Calculated properties

Crystal, Space group, Case, experimental value, Functional, Remark, Result
orthorhombic HfGeO₄ (hafnium germanate), "Cmmm, #65", +1% biaxial strain in the (001) plane, -, MACE-MPA-0 (machine-learned potential), -, frequency of the lowest Γ-point optical mode (negative values denote imaginary frequencies) 136.7 cm-1
tetragonal YRu₂Cu₂C, "P4/mmm, #123", -, -, SevenNet-0 (machine-learned potential), -, V/N 14.7 Å³ per atom
triclinic ZnCdSn₂P₃As, "P1, #1", -, -, r2SCAN meta-GGA, without LO-TO splitting, maximum zone-center phonon frequency (no LO-TO splitting) 342 cm-1
hexagonal PuCl₃ (plutonium trichloride), "P6₃/m, #176", +1.5% biaxial strain in the (0001) plane, unstrained PuCl3 (P63/m): volume 24.99 Å³/atom (diffraction), GGA-PBEsol, -, V/N 24.3 Å³ per atom
trigonal BaBeAsH, "P3m1, #156", -, -, r2SCAN meta-GGA, -, directional harmonic mean hole mass ⟨1/mh*⟩⁻¹ 0.936 m_e
tetragonal Rb₂GaH₅, "I4mm, #107", on the lattice of Rb2AuH5, -, GGA-PBEsol, -, frequency of the lowest Γ-point optical mode (negative values denote imaginary frequencies) -474.0 cm-1
Hf4AgCu, P4/mmm, -, -, r2SCAN meta-GGA, -, electron-phonon resistivity at 300 K 40.4 uOhm cm
tetragonal Sr₂PdAg, "P4/mmm, #123", -, -, GGA-PBEsol, -, formation energy from the elements -0.37 eV/atom
Ba2LuPO6, Fm-3m, "+1.6% biaxial strain in the (001) plane, other dimensions held", -, PET-MAD-S 1.6 (machine-learned potential), -, frequency of the lowest Γ-point optical mode (negative values denote imaginary frequencies) 137.8 cm-1
cubic CuGaC₄N₄, "P-43m, #215", -, -, HSE06+BSE, -, binding energy of the lowest Q = 0 exciton 1.721 eV; E_opt (first bright exciton) 3.150 eV; refractive index at λ = 589 nm from the Bethe–Salpeter equation 1.890
LuWN3, R3c, -, -, GGA-PBEsol, -, computed E_gap 1.51 eV
tetragonal ordered Sc₀.₇₅Al₀.₂₅N, "I4/mmm, #139", "+1% biaxial strain in the (001) plane, other dimensions held", -, HSE06 hybrid DFT, -, average nearest-neighbor distance 2.151 Å; shortest Sc nearest-neighbour distance 2.181 Å; largest Sc–ligand distance in the first coordination shell 2.278 Å